DFT results

orthorhombic NiTaH3 (space group Cmcm) | derived from the RPA on the volume (on r²SCAN's orbitals) | density (RPA): 11.37 g/cm^3
perovskite caesium calcium hydride (space group Pm-3m) | DFT-r2SCAN | V/N: 19.5 Å³ per atom
orthorhombic Co3Mn5 (space group Cmmm) | DFT-r2SCAN | bulk modulus: 145 GPa
monoclinic Ga2CoMg (space group P2_1/c) | DFT-r2SCAN | E_f: -0.22 eV atom⁻¹
half-Heusler lithium zinc phosphide | AFQMC on the volume (with the RPA's size correction) | V_AFQMC: 15.55 Å³ per atom | auxiliary-field quantum Monte Carlo correction to the volume: 0.5 % | AFQMC bulk modulus: 67 GPa; vs measured: volume = 16.08 Å³/atom (diffraction)
alpha-ditantalum carbide (space group P-3m1), face: (0 0 1) | DFT-r2SCAN | E_surf of the energetically most favourable (001) termination: 3.13 J m-2 | Φ_(001) (most stable termination): 4.95 eV
orthorhombic Al2BaTe2Se2 (space group Cccm) | DFT-r2SCAN | magnetization M: 0.00 μB per atom
Ho4InS2 (space group Cmcm) | r²SCAN+rVV10 (remark: 4f levels left out) | calculated Eg: 0.00 eV
MnGaAl (space group Amm2), (011) surface | DFT-r2SCAN | E_surf: 1.50 J m-2
orthorhombic TlNbTi2 (space group Cmcm) | DFT-r2SCAN | volumetric mass density: 8.93 g/cm^3 | decomposition energy ΔEd (compound minus competing phases): 9 meV per atom | crystal binding energy relative to isolated atoms: 4.52 eV atom⁻¹ | density of states at the Fermi energy: 0.98 per eV per atom
orthorhombic SrSbF5 (space group Pbcm) | the RPA on formation and cohesion (on r²SCAN's orbitals) | cohesive energy in the random-phase approximation: 4.30 eV atom⁻¹ | RPA energy of formation ΔEf: -3.17 eV atom⁻¹
rhombohedral Ga3Co6Mn6Ge (space group R-3m), (11-20) face | DFT-r2SCAN | work function: 4.57 eV
monoclinic SnInF3 (space group Cm) | DFT-HSE06 | calculated Eg: 2.47 eV
BiSb (space group R3m) | r²SCAN+rVV10 | V/N: 33.2 Å³ per atom
tetragonal PbBa3F8 (space group I4/mmm) | DD-r²SCANH with spin-orbit coupling | bandgap difference (lowest direct − fundamental, DD-r2SCANH): 0.14 eV
Al2IrO6 (space group Pnnm) | DFT-r2SCAN | volumetric mass density: 6.36 g/cm^3 | crystal binding energy relative to isolated atoms: 5.53 eV atom⁻¹
monoclinic Zn3NaRbO4 (space group Cm) | DFT-HSE06 | K_HSE06: 86.3 GPa | shear modulus (HSE06): 39 GPa | modulus of elasticity (HSE06): 101 GPa
tetragonal AlFeSi (space group I4mm) | DFT-r2SCAN (remark: the magnetic order is undecided) | maximum local moment m_max: 1.31 μ_B | Js: 0.00 T | modulus of the electron spin polarization P(EF): 0.00 % | energetic preference for ferromagnetism over the lowest-lying alternative ordering: -4 meV per magnetic atom
thortveitite (scandium pyrosilicate) (space group C2/m) | DFT-r2SCAN | volumetric mass density: 3.39 g/cm^3 | decomposition energy ΔEd (compound minus competing phases): -31 meV per atom | crystal binding energy relative to isolated atoms: 6.83 eV atom⁻¹; vs measured: density = 3.3 g/cm³ (thortveitite)
tetragonal GaZn2CuS4 (space group I-42m) | DFT-r2SCAN | E_f: -0.85 eV atom⁻¹
monoclinic Sc5O6 (space group C2/m), (10-1) face | DFT-r2SCAN | E_surf: 1.12 J m-2
hexagonal Ti4SiN3 (space group P6_3/mmc), (10-12) face | DFT-PBEsol | work function: 3.41 eV
orthorhombic NiSrGe2 (space group Cmcm) | DFT-r2SCAN | rigidity modulus: 44 GPa | Young's modulus E: 110 GPa
tetragonal Lu2Ba3O7 (space group I4/mmm) | DFT-r2SCAN | E_f: -3.00 eV atom⁻¹